Simulation summary

Calculations on niobium-doped WS2 with a dopant concentration of 10^20.55 cm⁻³, grown at 900 °C and anion share 0.8 with HSE06 with charged-cell correction yield an acceptor level of 0.177 eV. Calculations on LaRhGa in Pnma with r2SCAN meta-GGA yield a density of 8.33 g/cm³, an energy above competing phases of 6 meV/atom, a cohesive energy of 4.94 eV/atom and a states at Fermi level of 0.61 per eV per atom. Calculations on ScCl3 in R-3 with optB86b-vdW yield a net magnetic moment of 0.00 μB/atom. Calculations on BaAgBi in P63/mmc with DFT (PBE) yield a volume of 34.1 Å³/atom. When it is measured, the volume is 32.17 Å³/atom (293 K, diffraction).